Calculated properties

Within r²SCAN, SrZnOTe (Cmcm, no. 63) is found to have a mean atomic volume of 21.9 A^3/atom.
Within r²SCAN, neodymium aluminate (R-3c, no. 167) is found to have a mean atomic volume of 10.6 A^3/atom. Experiment gives it a volume of 10.69 Å³/atom (diffraction).
Within r2SCANh, BaSbO2Cl (Cmcm, no. 63) is found to have a mean atomic volume of 20.9 A^3/atom. Experiment gives it a volume of 20.63 Å³/atom (diffraction).
Within r2SCAN+U, SrV3O8 (C2/c, no. 15) is found to have a mean atomic volume of 14.0 A^3/atom.
Ag3BiSe4 (C2/m, no. 12) was studied in r2SCAN+rVV10, where its mean atomic volume equals 22.7 A^3/atom.
mercury(II) hydroxide fluoride (P2_12_12_1, no. 19) was studied in HSE, where its mean atomic volume equals 13.5 A^3/atom. In experiments on it, the volume is 12.59 Å³/atom (diffraction).
Within r2SCAN+rVV10, NaAlPH (P6_3mc, no. 186) is found to have a mean atomic volume of 17.1 A^3/atom.
Ca2Ti3O8 (C2/m) was studied in r2SCANh, where its mean atomic volume equals 12.2 A^3/atom.
Within r²SCAN, Hf3AlN (Cmcm, no. 63) (NM calculation) is found to have a mean atomic volume of 16.6 A^3/atom.
Within r2SCAN+U, SrMg6MnO8 (P4/mmm, no. 123) is found to have a mean atomic volume of 10.9 A^3/atom.
silver tungsten sulfide (I-42m, no. 121) was studied in vdW-DF-cx, where its mean atomic volume equals 23.5 A^3/atom.
Within HSE, Mg4TeS3 (Pm-3m, no. 221) is found to have a mean atomic volume of 19.9 A^3/atom.
Nd2GaSe (Cmcm, no. 63) was studied in r2SCAN+rVV10, where its mean atomic volume equals 26.3 A^3/atom.
TaFePt6 (P4/mmm, no. 123) was studied in r²SCAN, where its mean atomic volume equals 15.2 A^3/atom.
Ba9Ca3La4Fe8O30 (P1) was studied in r2SCAN+U, where its mean atomic volume equals 15.3 A^3/atom.
Y4SnTe3 (Cmmm, no. 65) was studied in DFT-LDA, where its mean atomic volume equals 27.7 A^3/atom.